DFT (PBEsol) gives Sc2O3 (space group R-3c) a calculated bandgap of 4.21 eV. In experiments on Sc2O3 (Ia-3), the band gap is 6.3 eV. PBE+D3 predicts that a sheet of Bi2S3 has an ionization energy of 6.47 eV. HSE06 hybrid DFT gives Lu3NTe3 (space group P-62m) a calculated smallest valence-to-conduction band gap at the same k-point of 1.165 eV. DFT (PBEsol) gives Ba2ZrSnO6 (space group P4/mmm) (+3% uniaxial strain along [001]) (remark: doubtful) a directionally averaged hole effective mass (harmonic mean) of 1.455 mₑ. optB88-vdW predicts that Sc2InGa2N5 (space group R-3m) has a calculated smallest valence-to-conduction band gap at the same k-point of 1.410 eV. HSE06@PBE gives In4Ga4SSe7 (space group P3m1) (at 4 GPa) a calculated smallest valence-to-conduction band gap at the same k-point of 1.304 eV. PET-OMat-S (machine-learned potential) gives W2Co2CuAl3 (space group Pmmm) ((100) in-plane biaxial strain of +1.5%) (remark: doubtful: it relaxed to a cell whose proportions differ from the given one's by over 8%) an energy relative to the unstrained structure of 1.124 meV atom⁻¹ and an average in-plane stress (tensile positive) of 0.668 GPa. MACE-MPA-0 (machine-learned potential) gives Mn2PtZn (space group P4mm) (remark: not the ground state; doubtful: it relaxed to a cell whose proportions differ from the given one's by over 8%) a shear modulus (VRH average) of 42.32 GPa, a VRH Young's modulus of 112.8 GPa, an elastic stiffness c11 of 133.6 GPa, an elastic stiffness c12 of 98.19 GPa, an elastic stiffness c13 of 108.8 GPa and an elastic stiffness c33 of 117.2 GPa. r2SCAN meta-GGA gives LaAuO2 (space group R-3m) (under 10 GPa) a softest optical mode frequency at q = 0 (negative if unstable) of 82.67 cm^-1, an average electronic part of the relative permittivity of 5.021, a directionally averaged long-wavelength refractive index of 2.241 and an optical birefringence (extraordinary minus ordinary) of -0.074. DFT-LDA predicts that PtCuSn2 (space group Pnnm) has a density of states within about 0.2 eV of the Fermi energy of 0.385 states/eV per atom. DFT (PBE) predicts that SnGe (space group F-43m) has an average volume per atom of 30.5 Å³ per atom. DFT (PBE) gives HfTi2NiSi4 (space group Pm) (remark: doubtful: it includes the strain energy of another functional's geometry) an enthalpy of formation of -0.52 eV per atom. r2SCAN meta-GGA gives Ni2AgSn (space group Fm-3m) a N(EF) of 0.528 states/eV per atom, an average electron speed at the Fermi level of 6.663 10⁵ m/s, a shear modulus (VRH average) of 35.55 GPa, a VRH Young's modulus of 98.91 GPa, an elastic stiffness c11 of 164.6 GPa and an elastic stiffness c12 of 144.6 GPa. CHGNet 0.3.0 (machine-learned potential) gives B2 RuAl ((001) in-plane biaxial strain of -3%) a softest optical mode frequency at q = 0 (negative if unstable) of 167.9 cm^-1. rigid-ion Morse (force field) predicts that Mg2TiSnO6 (space group R3) has a shear modulus (VRH average) of 73.76 GPa, a VRH Young's modulus of 191.2 GPa, an elastic stiffness c11 of 305.0 GPa, an elastic stiffness c12 of 121.5 GPa, an elastic stiffness c13 of 82.00 GPa and an elastic stiffness c33 of 241.3 GPa. PBE0@PBE predicts that a sheet of CdBr2 has a conduction band minimum below the vacuum level of 3.13 eV.